DFT results

- ordered SnPtS3.5Se0.5 (space group P3m1), -1.5% (0001) biaxial strain: PBE+D3(BJ) V/N 20 Å3/atom
- PtAu2CdZn4 (space group R-3m): DFT-PBEsol V/N 15 Å3/atom
- LuMnSi2 (space group Pnma): DFT-PBE V/N 16 Å3/atom
- Ba7Fe2Al2Si9 (space group Fmm2): DFT-PBE V/N 27 Å3/atom
- CuAu-ordered InGaP2 (space group P-4m2): DFT (LDA) V/N 22 Å3/atom
- ω-Nb: GFN1-xTB (tight binding) V/N 20 Å3/atom [lab value: Nb (Im-3m): volume = 18.56 Å³/atom (diffraction)]
- VTaSi2 (space group Pmmm): DFT (LDA) V/N 14 Å3/atom
- antiperovskite Cr3GaN: DFT-PBE V/N 11 Å3/atom
- Ge2Bi2Te5 (space group Cm), +1.6% biaxial strain in the (001) plane: DFT-PBE V/N 34 Å3/atom
- K2WF4Cl2 (space group P4/mmm): DFT (LDA) V/N 18 Å3/atom
- In2GaSb2As (space group P3m1): PET-OMat-S (machine-learned potential) V/N 32 Å3/atom
- GaSb: DFT-PBE V/N 30 Å3/atom